Formula; Symmetry; Case; Functional; Result; measured
orthorhombic NiGe; Pnma, orthorhombic; +1.6% (001) biaxial strain; DFT-PBE; "lattice parameter a 5.493 Å; lattice constant b 3.532 Å; lattice parameter c 5.728 Å; density 7.848 g cm⁻³; average nearest-neighbor distance 2.363 Å; shortest Ni nearest-neighbour distance 2.363 Å"; NiGe (Pnma): a = 5.4, b = 3.45, c = 5.85 Å (powder, X-ray diffraction, on the paper's own axes)
NbLaBa2O6; C2/m, monoclinic; +2% (100) biaxial strain; DFT-PBE; "E_strain 9.295 meV atom⁻¹; ⟨σ_∥⟩ (tension positive) 4.553 GPa"; -